r²SCAN predicts that La3InSe6 (Cmc21) has an electronic permittivity by r2SCAN of 6.69.
r2SCAN+rVV10 predicts that lithium zinc germanate (Pc) has a density of 4.20 g/cm³, an energy above competing phases of -21 meV/atom and a cohesive energy of 4.62 eV/atom.
r²SCAN predicts that GdIrGa5 (P4/mmm) has a density of 9.06 g/cm³, an energy above competing phases of 13 meV/atom, a cohesive energy of 4.21 eV/atom and a states at Fermi level of 0.26 per eV per atom.
Meep, on r2SCAN predicts that La2GdSi2 (P4/mbm) has a wire-grid extinction ratio at 365 nm of 24.5 dB and a wire-grid transmittance at 365 nm of 65 %.
Boltzmann equation in r2SCAN gives GaSiO3 (P-31m) a share of the lattice thermal conductivity that is tunnelling between modes at 300 K by the Boltzmann equation in r2SCAN of 1.02 %, a ratio of the best direction's lattice thermal conductivity to the worst's at 300 K by the Boltzmann equation in r2SCAN of 1.66, a lattice thermal conductivity in r2SCAN at 300 K in the worst direction of 29.9 W/(m K), a mean width of the phonons, as a share of their frequency, at 300 K by the Boltzmann equation in r2SCAN of 0.72 % and a mean lattice thermal conductivity at 300 K by the Boltzmann equation in r2SCAN of 43.07 W/(m K).
r²SCAN predicts that Pr4IrAl (F-43m) has a bulk modulus of 59 GPa.
HSE06+D3 gives In2S5 (C2/c) a volume of 23.0 Å³/atom.
r²SCAN predicts that ε-Cu15Si4 has a bulk modulus of 164 GPa.
r²SCAN gives Mg3Ir2P2 (Cmcm) a density of 7.56 g/cm³, an energy above competing phases of 42 meV/atom, a cohesive energy of 4.39 eV/atom and a states at Fermi level of 0.26 per eV per atom.
HSE06 predicts that BaTa2O6 (Pbam) has an electronic permittivity of 4.23, a lowest optical vibration at Γ of 48 cm⁻¹ and a highest vibration at Γ, with the longitudinal shift of 864 cm⁻¹.
r²SCAN predicts that Li2PbMgO4 (I-4m2) has a net magnetic moment of 0.00 μB/atom.
r²SCAN gives LaAg10Zn2 (C2/m) a shear modulus of 25 GPa and a Young's modulus of 68 GPa.
HSE06 predicts that Li3AuS2 (Ibam) has a computed least direct gap of 2.80 eV, a density of 4.56 g/cm³ and an energy above competing phases of -6 meV/atom.
r²SCAN predicts that Mn5Sn7(1 1 1) (I4mm) has a surface energy of 0.71 J/m2.
PBEsol+DMFT at 600 K with no U on the anions predicts that FeTi2O5 (Cmcm) has a photon energy at which an insulator's absorption reaches 5 per μm by DMFT of 2.3 eV, an absorption coefficient at 633 nm by DMFT of 4.1 per μm, a reflectance at 633 nm by DMFT of 20 %, a gap of the paramagnet in DMFT's optics of 1.0 eV and a solar absorptance of an insulator's 200 nm film by DMFT of 44 %.
r²SCAN predicts that ScNi8P2(0 0 1) (C2/m) (no spin) has a work function of 4.61 eV.
HSE06 predicts that CsCu5Se3 (Pmma) has a computed band gap of 0.95 eV. As measured, it has a band gap of 1.4 eV (optical absorption).
r2SCAN+rVV10 gives Sr8AgN4 (R-3m) a shear modulus of 15 GPa and a Young's modulus of 38 GPa.
HSE06 gives In3AsS2 (Immm) a computed band gap of 0.00 eV.
r2SCAN+rVV10 gives Li12Mg6Ga (R-3) a volume of 20.4 Å³/atom.
r2SCAN+rVV10 predicts that AgGe2Te3 (Immm) has a formation energy of -0.04 eV/atom.
r²SCAN gives ZrTi2PdO (Cmcm) (spin-orbit: if heavy) a phonon-limited resistivity at 300 K along the best direction in r2SCAN, with any correction for spin-orbit coupling of 52.92 μΩ cm, a ratio of the highest to the lowest resistivity by direction in r2SCAN, with any correction for spin-orbit coupling of 1.73, a phonon-limited resistivity at 77 K by Ziman's formula in r2SCAN, with any correction for spin-orbit coupling of 10.62 μΩ cm, a rise of the phonon-limited resistivity with temperature at 300 K of 0.373 % per K, a Drude lifetime of the electrons at 300 K in r2SCAN, with any correction for spin-orbit coupling of 8.9 fs and a plasma energy in r2SCAN, with any correction for spin-orbit coupling of 2.78 eV.
r2SCAN+rVV10 predicts that chalcopyrite copper aluminum sulfide has a density of 3.53 g/cm³, an energy above competing phases of -53 meV/atom and a cohesive energy of 4.48 eV/atom. In experiments on CuAlS2 (I-42d), the density is 3.47 g/cm³ (chalcopyrite).
phonons alone in PBEsol, with the spins held in order, at 300 K gives CoNiPt2 (P4/mmm) a phonon-limited resistivity at 300 K of 4.26 μΩ cm and a phonon-limited mean free path of electrons at 300 K of 30.6 nm.